crystal & symmetry & system & lab value & functional & remark & result \\
\hline
MgGe5O6 & Pmm2, #25 & - & - & r2SCAN+rVV10 & - & formation energy -1.36 eV/atom \\
GaAl2PAs2 (010) & Imm2, #44 & 18.0 Å thick layer & - & PET-OMAD-S (machine-learned potential) & - & surface energy 0.80 J/m2 \\
wurtzite mercury telluride & - & - & HgTe (F-43m): volume = 33.50 Å³/atom (diffraction) & SevenNet-l3i5 (machine-learned potential) & - & volume 37.0 Å³/atom \\
Be3Ni (100) & I4/mmm, #139 & 7.8 Å thick layer & - & DFT-PBEsol & - & mean distance to the nearest neighbour 2.171 Å; distance between the film's outermost nuclei 6.139 Å; shortest distance between two atoms 2.148 Å \\
B2 TiRu (110) & - & 6.5 Å thick layer & - & DFT-PBE & - & density of states within about 0.2 eV of the Fermi level 0.769 states/eV per atom \\
ε-Ag3Sn (100) & Pmmn, #59 & 4.9 Å thick layer & - & RPBE & doubtful: it includes the strain energy of another functional's geometry & surface energy 0.43 J/m2 \\
Hf2SnSiO8 & I-4m2 & - & - & DFT-r2SCAN & - & volume 11.9 Å³/atom \\
Sn2SSe3 & P3m1 & Nb substituting for Sn (next to 6 Se), 1 in 8 & - & SevenNet-l3i5+D3(BJ) (machine-learned potential) & - & substitution energy -1.35 eV \\
B1 lithium fluoride & - & S replacing F (SF), sublattice concentration 1/16 & - & DFT-PBEsol & - & net spin moment of the cell 0.999 μB; largest spin moment on one atom 0.476 μB \\
PtPdSi2 (010) & Pmc21, #26 & 6.1 Å thick layer & - & DFT-PBE & - & work function 4.87 eV \\
potassium niobate & P4mm, #99 & neutral vacant O site (VO) (next to 1 Nb), 30 atoms per supercell, pure elements as reference & - & DFT-PBEsol & - & formation energy 5.34 eV \\
HfTiSSe3 & P3m1, #156 & neutral interstitial Ti (Ti_i), 24-atom simulation cell & - & optB88-vdW & - & density of states within about 0.4 eV of the Fermi level 0.420 states/eV per atom \\
Sc2TiSiO7 (010) & Cm, #8 & 4.3 Å thick layer & - & DFT-PBEsol & - & electron affinity 2.08 eV \\
Sr5Si2Se & P4/mmm, #123 & - & - & PET-MAD-S 1.6 (machine-learned potential) & - & elastic constant C44 21.56 GPa; Poisson's ratio (Hill average) 0.358 \\
ordered W0.5Mo0.5S2 & P-6m2, #187 & Bi replacing W (BiW), sublattice concentration 1/4 & - & PET-OMAD-S+D3(BJ) (machine-learned potential) & - & substitution energy 6.27 eV \\
Sn2Ge2SeS7 & - & two-dimensional crystal & - & SCAN & doubtful: it includes the strain energy of another functional's geometry & energy of mixing from SnGeSe4 and SnGeS4 as such sheets 0.638 meV/atom \\
InGaNAs & R3m, #160 & neutral As-on-Ga antisite defect (AsGa), 28 atoms per supercell, pure elements as reference & - & DFT-r2SCAN & doubtful: it includes the strain energy of another functional's geometry & formation energy 2.15 eV \\
La3Mg & - & slab model of the (111) surface, ~9 Å thick & - & DFT (LDA) & - & work function 3.25 eV \\
Ga4Al2P3N3 & Pm, #6 & - & - & DFT-PBEsol & - & volume 15.2 Å³/atom \\
InGaSe2 & P3m1 & sheet, 1 layer & - & PBE+D3(BJ) & - & cleavage energy 0.30 J/m2 \\
fluorite-type cobalt disilicide (111) & - & 9.3 Å thick layer & - & DFT-PBE & - & density of states within about 0.2 eV of the Fermi level 0.673 states/eV per atom \\
ordered MoS1.75Se0.25 & P3m1, #156 & In replacing Mo (InMo) (site 3 of 4), sublattice concentration 1/16 & - & DFT-r2SCAN & - & calculated widest gap near the Fermi level 0.473 eV; calculated gap between filled and empty levels 0.000 eV \\
SnSb2Te4 & R-3m, #166 & two-dimensional crystal, 1 ML & - & rev-vdW-DF2 & - & calculated band gap 0.65 eV \\
GaAl4N5 & C2/m & - & - & DFT-PBE & - & shear modulus (Hill average) 193.3 GPa; Young's modulus (Hill average) 458.6 GPa \\
tetragonal yttrium oxyfluoride (100) & - & 7.6 Å thick layer & - & HSE06@PBE & - & electron affinity 1.10 eV \\
beta-silicon nitride (0001) & - & 7.3 Å thick layer & bulk Si3N4 (c (cubic), Fd-3m): band gap = 4.8 eV & DFT-PBE & - & calculated smallest direct gap 1.881 eV \\
CoCu4 & C2/m, #12 & - & - & DFT-PBEsol & - & formation energy 0.10 eV/atom \\
CoPt3Ni2 & P4/mmm, #123 & - & - & DFT-PBEsol & - & lattice constant a 2.670 Å; lattice constant c 10.82 Å; density 16.39 g/cm³; mean distance to the nearest neighbour 2.605 Å; mean distance from Co to its 12 nearest neighbours 2.628 Å \\
CuPt-ordered Ga0.5In0.5As & - & neutral interstitial In (In_i), 28 atoms per supercell, pure elements as reference & - & DFT-PBEsol & doubtful & formation energy 2.63 eV \\
InAlO3 & R32 & - & - & DFT-PBEsol & - & formation energy -2.39 eV/atom \\
ordered Mg0.25Zn0.75Se & Pm-3m, #221 & - & - & optB88-vdW & doubtful: the cell and its end members may not have kept one structure & energy of mixing from MgSe and ZnSe in the Fm-3m structure 11.58 meV/atom \\
TaNbAsP & Imm2, #44 & - & - & PET-OMat-S (machine-learned potential) & - & shear modulus (Hill average) 100.9 GPa; Young's modulus (Hill average) 255.2 GPa; Poisson's ratio (Hill average) 0.265; longitudinal speed of sound in a polycrystal 5.815 km/s; transverse speed of sound in a polycrystal 3.289 km/s; elastic Debye temperature 424.4 K \\